Ce2Te4O11 (C2/c): theory against experiment

### Volume
| source | value | notes |
|---|---|---|
| r²SCAN+U | 15.8 Å³/atom | calculated |
| lab | 15.55 Å³/atom | diffraction |